Computed values

compound & symmetry & case & experimental value & method & remark & work function [eV] \\
\hline
MnFe$_{4}$ & R$\bar{3}$m & (0001) facet, 12.1-Å-thick slab & - & PBEsol & - & 4.2 \\
Y$_{4}$PdZn$_{2}$Al & - & slab cut parallel to the (10$\bar{1}$0) plane, slab thickness ca. 7 Å, Miller indices {211} in the underlying cubic lattice, In substitution at the outermost Al positions & - & r2SCAN & - & 3.3 \\
AlSn$_{4}$ & Ccce & (0 0 1) facet, 9.9-Å-thick slab & - & r2SCAN & - & 4.3 \\
PtAgO$_{2}$ & P2/m & (0 0 1) facet, 14.0-Å-thick slab & - & PBEsol & - & 5.6 \\
MgCrO$_{3}$ & R$\bar{3}$ & (10$\bar{1}$1) facet, 8.2-Å-thick slab & - & PBEsol & - & 3.9 \\
LiO$_{3}$ & Imm2 & (1 0 0) facet, 4.1-Å-thick slab & - & r2SCAN+rVV10 & - & 5.4 \\
Hf$_{6}$Sn$_{2}$Ge & P$\bar{6}$2m & (10$\bar{1}$0) facet, 19.6-Å-thick slab & - & HSE06 & - & 4.0 \\
PtNiCu$_{2}$Al$_{6}$ & Cm & (0 1 0) facet, 8.3-Å-thick slab & - & HSE06 & - & 4.8 \\
CaRu$_{4}$Sn$_{6}$ & I$\bar{4}$2m & (0 0 1) facet, 4.9-Å-thick slab & - & r2SCAN+SOC & - & 4.5 \\
Ta$_{5}$Mo$_{4}$Co & - & slab cut parallel to the (110) plane, ≈9 Å thick, Co → Ru substitution at the outermost Co sites & - & HSE06 & doubtful & 4.8 \\
FePd$_{2}$O$_{6}$ & P$\bar{3}$1m & atomically thin sheet, 1L & - & r2SCAN & - & 7.2 \\
Sc$_{2}$N & R$\bar{3}$m & (11$\bar{2}$0) facet, 8.0-Å-thick slab & - & HSE06 & - & 3.2 \\
perovskite SrIrO3 & Pnma & (100) surface, 8.4 Å film & SrIrO3 (orthorhombic perovskite, Pnma): work function 5.3 eV (film, XPS secondary electron cut-off) & r2SCAN & doubtful: the cells may differ in a second way, such as a distortion that only some of them made, so their differences needn't come from the stated change & 4.6 \\
YPt$_{2}$In & - & slab cut parallel to the (010) plane, film thickness ~9 Å, plane indexed on the ordered lattice, Ga replacing the outermost In atoms & - & PBEsol & - & 4.1 \\
Ti$_{2}$CF$_{2}$ & - & neutral fluorine vacancy in a sheet, 45-atom simulation cell & - & HSE06 & doubtful & 4.4 \\
ordered In$_{0.5}$Ga$_{0.5}$O & R$\bar{3}$m & (11$\bar{2}$0) facet, 9.0-Å-thick slab & - & PBEsol & - & 4.4 \\
Pu$_{2}$O$_{2}$S & P$\bar{3}$m1 & (10$\bar{1}$1) facet, 8.8-Å-thick slab & - & TASK & doubtful & 2.0 \\
MnAl & P4/mmm & (1 0 1) facet, 12.8-Å-thick slab & - & rVV10 & - & 4.8 \\
Ta$_{3}$Mo$_{8}$ & C2/m & (1 0 0) facet, 11.3-Å-thick slab & - & PBEsol & - & 3.8 \\
Pt$_{2}$NiAgAl$_{6}$ & P3m1 & (11$\bar{2}$0) facet, 6.3-Å-thick slab & - & r2SCAN & - & 4.7 \\
Cs$_{2}$OsCl$_{6}$ & Fm$\bar{3}$m & (1 1 1) facet, 11.7-Å-thick slab & - & PBEsol & - & 4.8 \\
ScAs & - & slab cut parallel to the (001) plane, ≈14 Å thick, Sc → Ti substitution at the outermost Sc sites & - & N12-SX & doubtful & 3.8 \\
Fe$_{3}$Al$_{2}$B$_{2}$ & Cmmm & (1 1 0) facet, 14.2-Å-thick slab & - & optB88-vdW & - & 4.6 \\
AuIn8Bi2 & - & (100) film, about 8 Å thick (on the ordered crystal's own axes) & - & r2SCAN & - & 3.7 \\
Sr$_{2}$Pd$_{2}$Ga & Immm & (1 0 0) facet, 6.5-Å-thick slab & - & r2SCAN & - & 2.7 \\
Ba$_{2}$Au$_{6}$ZnGa & R$\bar{3}$m & (11$\bar{2}$0) facet, 10.3-Å-thick slab & - & r2SCAN & - & 4.0 \\
Ta$_{12}$Cr & R$\bar{3}$m & (10$\bar{1}$1) facet, 9.2-Å-thick slab & - & r2SCAN & - & 4.1 \\
CuAl5 & Pmmm & (110) surface, 11.2 Å film & - & PBEsol & - & 4.2 \\
IrBiSb & P21/c & (100) surface, 12.2 Å film & - & HSE06 & doubtful & 4.6 \\
YScInAl & F$\bar{4}$3m & (1 1 0) facet, 7.5-Å-thick slab & - & v2-sregTM & - & 3.9 \\
Ag5Al & Cmmm & (010) surface, 12.1 Å film & - & PBEsol & - & 4.3 \\
ZrTa$_{2}$Al$_{4}$ & I4/mmm & (1 0 1) facet, 12.6-Å-thick slab & - & mTASK & - & 4.2 \\